Simulation summary

Calculations on SrCaTi2O6 (Cmcm) (+2% biaxial strain in the (001) plane) with PBE0 yield a theoretical VBM–CBM gap of 4.16 eV.
Calculations on WSeTe (P63mc) ((0001) biaxial strain, ε = +1.5%) with HSE06@PBE yield a theoretical VBM–CBM gap of 1.02 eV.
Calculations on BaAl2ZrO6 (R32) with HSE06@PBE yield a theoretical VBM–CBM gap of 4.98 eV.
With SCAN, we obtain for Fe6SnAs (P-6m2) a theoretical VBM–CBM gap of 0.00 eV.
Calculations on ordered MoS1.5Se0.5 (P21/m) with HSE06 yield a theoretical VBM–CBM gap of 1.25 eV. Experiment gives MoS1.5Se0.5 (alloy, P63/mmc) an optical gap of 1.79 eV (1 layer, photoluminescence).
Calculations on wurtzite lithium chloride ((0001) biaxial strain, ε = -1.6%) with GW (G₀W₀@LDA) yield a theoretical VBM–CBM gap of 8.97 eV. In the lab, unstrained LiCl (Fm-3m) shows an optical gap of 8.6 eV (lowest absorption peak).
Calculations on kesterite CZTSe (I-4) ((100) biaxial strain, ε = +3%) with PBEsol yield a theoretical VBM–CBM gap of 0.00 eV. Experiment gives unstrained Cu2ZnSnSe4 (I-4) a band gap of 1.0 eV.
Calculations on SnZnO2 (P-4m2) with PBE+D3(BJ) yield a theoretical VBM–CBM gap of 0.00 eV.
With LDA, we obtain for In2CdO4 (I4/mmm) (at 4 GPa) a theoretical VBM–CBM gap of 0.00 eV.
Calculations on AgLiTaNbO6 (R3) with HSE06@PBE yield a theoretical VBM–CBM gap of 3.98 eV.
Calculations on TlAlSb2 (P-4m2) (applied [100]–[001] shear of +3%) with PBE0 (remark: doubtful: the k-mesh, or the interpolation on it, may be too coarse) yield a theoretical VBM–CBM gap of 0.90 eV.
Calculations on Pb3ZrTi2O9 (P4mm) (ε_[001] = +2.4%, uniaxial) with PBE yield a theoretical VBM–CBM gap of 1.91 eV.
With r2SCAN+rVV10, we obtain for PtSnWSe6 (P3m1) (at 0.5 GPa) a theoretical VBM–CBM gap of 0.00 eV.
With WC, we obtain for ordered Hf0.5Ti0.5O2 (P21/c) (applied [001]–[010] shear of +6.75%) a theoretical VBM–CBM gap of 2.14 eV. In experiments on Hf0.5Ti0.5O2 (orthorhombic, Pbcn), the optical gap is 3.42 eV (film, as deposited, indirect allowed transition, XPS Hf:Ti 0.48:0.52, optical absorption).
Calculations on Ba2TiSnO6 (Fm-3m) ((001) biaxial strain, ε = +0.8%) with PBE0 yield a theoretical VBM–CBM gap of 5.23 eV.
Calculations on In3ScO6 (R32) with LDA yield a theoretical VBM–CBM gap of 1.84 eV.